compound & space group & case & theory & calculated band gap [eV] & expt. \\
\hline
B₄NbZr & Pmma, orthorhombic & 2:2 superlattice & HISS+SOC & 0.00 & - \\
Hf₂N₄NbV & P3m1, trigonal & same cell size and shape as Hf₂TaNbN₄ & HSE06 & 0.00 & - \\
SiO2 & C2221 & at 2 GPa & LDA & 5.63 & SiO2 (phase not stated) at ambient pressure: band gap 9.0 eV (300 K) \\
NbO₄Sb & Cmc2₁, orthorhombic & - & PBEsol & 2.09 & NbO4Sb (Pna21): band gap 3.1 eV (powder, diffuse reflectance) \\
Co₄NiSc₅ & P4/mmm, tetragonal & +2.4% strain applied along the [100] axis & HSE06 & 0.00 & - \\
MgO₂Sn & I4mm, tetragonal & (100)-plane biaxial strain: -0.5% & HSE06+D3 & 2.96 & - \\
ScTe & P4/nmm, tetragonal & - & HISS & 0.00 & - \\
ILaLiN & R3m, rhombohedral & same cell size and shape as LiLaNBr & HSE06 & 3.01 & - \\